DFT results

PET-OMat-S (machine-learned potential) gives In5 P1 Sb4 (R3m) a GH of 18.26 GPa, a polycrystalline Young's modulus (Hill) of 47.51 GPa, a C11 of 67.97 GPa, a C12 of 28.78 GPa, a C13 of 21.08 GPa and a C33 of 80.07 GPa.

PBE gives Fe8Ni8Ga6Si7 (Fm-3m) a highest spin moment of any atom of 1.490 μ_B.

r2SCAN gives TaVO4 (Pmmm) a ΔEf of -2.84 eV atom⁻¹.

GFN1-xTB (tight binding) gives Al4PAs3 (P3m1) a B0 of 68 GPa.

PBEsol gives As1 K4 P1 Zn1 (R3m) (uniaxial ε_[112̄0] = +3%, ε⊥ = 0) an E_strained − E_unstrained of 2.722 meV/atom and a tension-positive uniaxial stress of 0.870 GPa.

rev-vdW-DF2 predicts that Se6 V1 Zr2 (P3̄m1) has a ΔEf of -1.10 eV atom⁻¹.

LDA gives copper thiochromite (CuCr₂S₄) (C2/m) (remark: not the ground state) a total magnetic moment per atom of 0.26 Bohr magnetons per atom. Experiment gives CuCr2S4 (normal spinel, Fd-3m) a saturation moment per atom of 0.654 μB.

revPBE predicts that Li1 Na1 Nb2 O6 (R3) (under biaxial strain of +1.6% in the (112̄0) plane) has a conduction-band effective mass of 1.09 m_e.

LDA predicts that As1 Cu1 S2 (P4̄m2) (fixed CuAsSe₂ cell) has a density of electronic states g(E) within roughly 0.2 eV on either side of the Fermi level of 0.412 states/eV per atom and an average Fermi velocity of 3.043 10⁵ m/s.

PBE gives K1 Nb2 O6 Rb1 (P4/mmm) (+0.8% axial strain in the [001] direction) a conduction-band effective mass of 0.37 m_e.

PBE gives Ge3 Si5 (Cmm2) (at p = 2 GPa) a maximum first-shell Ge–neighbour separation r_max of 2.444 Å and a volume change of -2.387 %.

LDA predicts that LaGeGa (I-4m2) has a density of electronic states g(E) within roughly 0.2 eV on either side of the Fermi level of 0.338 states/eV per atom.

PBEsol gives Al1 N2 Sc1 (C2/m) a conduction-band effective mass of 0.34 m_e.

LDA gives an ultrathin sheet of Ge1 Sb2 Se1 Te3 (in-plane uniaxial ε = +3.6%, ⊥ shortest lattice translation) (remark: doubtful) an electron affinity (EA) of 5.45 eV.

WC predicts that Cu4In3AlO8 (P2/m) (at 4 GPa) has a conduction-band effective mass of 0.48 m_e.

SevenNet-l3i5 (machine-learned potential) predicts that zirconium germanate (ZrGeO₄) (P2₁) (remark: doubtful) has an atomic volume of 11.2 Å^3/atom. Experimentally, ZrGeO4 (I41/a) has a volume of 10.41 Å³/atom (diffraction).

HSE06@PBE gives SiGe3C4 (P-43m) (+3% biaxial strain in the (111) plane) a theoretical Eg of 2.30 eV.

optB88-vdW predicts that W3MoSe8 (Imm2) (+1% biaxial strain in the (001) plane, other dimensions held) has a theoretical direct band gap of 1.215 eV.

PBEsol predicts that nickel monosilicide (NiSi) (P6₃/mmc) has a B0 of 181 GPa. Experiment gives NiSi (Pnma) a bulk modulus of 165 GPa (powder, 300 K, synchrotron X-ray diffraction in a diamond anvil cell).

PBE+U gives EuMnS2 (Pnma) a highest spin moment of any atom of 6.710 μ_B.

GFN1-xTB (tight binding) predicts that Al2 Ga1 P4 Sc1 (P4/mmm) (under biaxial strain of +2% in the (001) plane) has an atomic volume of 17.6 Å^3/atom.

PBE gives YGaN2 (R-3m) a ΔEf of -0.77 eV atom⁻¹.

r²SCAN+D3(BJ) predicts that an ultrathin sheet of Bi1 Ga1 Te3 (remark: doubtful) has an electron affinity (EA) of 4.91 eV.

PBE gives α-manganese telluride (P6₃/mmc) (remark: not the ground state) a D_calc of 6.657 g/cc, an average nearest-neighbor distance ⟨dNN⟩ of 2.849 Å, an a-axis lattice constant of 4.222 Å, a length of lattice vector c of 5.898 Å and a mean distance d_avg of the 8 nearest atoms from the Mn site of 2.874 Å. Experimentally, it has a density of 6 g/cm³ (hexagonal, 298 K) and a = 4.15, c = 6.71 Å (hexagonal).

PET-OMat-S (machine-learned potential) predicts that CuPt-ordered In₂PAs (R3m) (under biaxial strain of +2% in the (0001) plane) has an atomic volume of 28.9 Å^3/atom.

PBEsol predicts that pyrite-type platinum dibismuthide has an atomic volume of 25.3 Å^3/atom. In the lab, it shows a volume of 25.09 Å³/atom (diffraction).

r2SCAN gives Cd2PbSSe2 (I-4m2) an atomic volume of 30.9 Å^3/atom.

rigid-ion Morse (force field) predicts that Ge1 O8 Si3 (P3) has an atomic volume of 17.6 Å^3/atom.

SevenNet-0 (machine-learned potential) predicts that HgZnSTe (P3m1) (at 3 GPa) has an atomic volume of 26.3 Å^3/atom.

PBE gives Fe1 Ni1 (C2/m) (under biaxial strain of +1.5% in the (100) plane) an a-axis lattice constant of 8.264 Å, a unit-cell parameter b of 2.561 Å, a length of lattice vector c of 4.455 Å, a D_calc of 8.208 g/cc, an average nearest-neighbor distance ⟨dNN⟩ of 2.458 Å and a minimum first-shell coordination distance d_min of Fe of 2.458 Å. Experimentally, unstrained Fe1 Ni1 (tetrataenite, P4/mmm) has a density of 8.28 g/cm³.

Tersoff (force field) gives carbon (C) (R3̄) (remark: doubtful) a transverse wave speed cT in a polycrystalline solid of 9.893 km s⁻¹ and a θD from the mean sound velocity of 1836 K. In the lab, C (diamond, Fd-3m) shows a transverse speed of sound of 12.3 km/s (derived from measured elastic constants) and a Debye temperature of 2200 K (approximate value).

LDA gives C1 N3 Zr6 (R3) (uniaxial ε_[0001] = +2.25%, ε⊥ = 0) a density of electronic states g(E) within roughly 0.2 eV on either side of the Fermi level of 0.603 states/eV per atom, an E_strained − E_unstrained of 8.260 meV/atom and a tension-positive uniaxial stress of 8.194 GPa.